First-principles data

Calculations on SrCuCl4 [I4/mcm] with HSEsol (remark: not the ground state) yield a largest spin moment on one atom of 0.633 μB.

With r2SCAN+rVV10, we obtain for TaCr<sub>2</sub>C<sub>2</sub>N [No. 38] a calculated band gap of 0.00 eV.

With LDA, we obtain for Cd<sub>2</sub>Mg<sub>2</sub>SSe<sub>3</sub> [No. 156] (remark: doubtful) a mean electronic relative permittivity of 5.847 and a long-wavelength refractive index (mean over directions) of 2.418.

Calculations on CuMnSb [No. 129] with PBEsol+SOC yield a density of states within about 0.2 eV of the Fermi level of 0.639 states/eV per atom, a largest spin moment on one atom of 1.957 μB and a largest orbital moment on one atom, in size of 0.026 μB. When CuMnSb (cubic half-Heusler, F-43m) is measured, the ordered moment is 3.9 μB (for Mn).